DFT results

tetragonal Ni$_{3}$Fe in I4/mmm
functional: HSE03
electronic density of states near the Fermi level (within about 0.2 eV): 0.334 states/eV per atom
spin polarization P close to the Fermi level: -34.76 %
maximum local spin moment: 3.450 Bohr magnetons
measured: Ni3Fe (Pm-3m): ordered moment 2.97 μB (for Fe, neutron diffraction)

Ca3V2O8 in C2
functional: PBEsol
formation enthalpy: -2.84 eV/atom
measured: Ca3V2O8 (R3c): formation enthalpy -3782.5 kJ/mol (298 K)

trigonal Ga$_{5}$InP$_{2}$Sb$_{4}$ in P3m1, (0001)-plane biaxial strain: +0.75%
functional: PET-MAD-S 1.6+D3(BJ) (machine-learned potential)
mean atomic volume: 26.7 Å³ per atom

tetragonal americium dioxide in P4$_{2}$/mnm
functional: r²SCAN
remark: doubtful
electronic density of states near the Fermi level (within about 0.2 eV): 0.439 states/eV per atom
spin polarization P close to the Fermi level: 100 %

ScTaRuIn in P4mm
functional: AM05
mean atomic volume: 18.2 Å³ per atom

tetragonal CuTi$_{2}$Hf in P4/mmm
functional: MS-PBEl
formation enthalpy: -0.06 eV/atom

tetragonal Rh$_{2}$MoMn in P4/mmm
functional: SevenNet-l3i5 (machine-learned potential)
remark: not the ground state
mean atomic volume: 14.2 Å³ per atom

rhombohedral AlSrB$_{2}$O$_{6}$ in R$\bar{3}$
functional: MACE-MPA-0 (machine-learned potential)
lowest zone-center optical phonon frequency (negative if imaginary): 100.0 1/cm

Y3PdNiCuGa3 in P-6, on the lattice of Y3PdNiCuAl3
functional: r²SCAN
mean nearest-neighbor separation: 2.710 Å
average distance from the Ga site to its 12 nearest neighbors: 2.961 Å

tetragonal MnRhSr$_{2}$N in P4/mmm
functional: MACE-MPA-0 (machine-learned potential)
remark: without LO-TO splitting
ω$_{max}$(Γ): 458 1/cm

SrHg2Sn2 in P21/m
functional: PBEsol
mean atomic volume: 27.7 Å³ per atom

orthorhombic Ni$_{3}$TaSi$_{5}$ in Imm2
functional: MACE-MPA-0 (machine-learned potential)
isotropic shear modulus μ (Hill approximation): 52.44 GPa
Young's modulus (Voigt–Reuss–Hill average): 142.5 GPa
Poisson's ratio (Hill): 0.359
longitudinal sound speed in the polycrystalline material: 6.045 km s⁻¹
v$_{t}$ (polycrystal): 2.837 km s⁻¹
θ$_{D}$^el: 393.7 K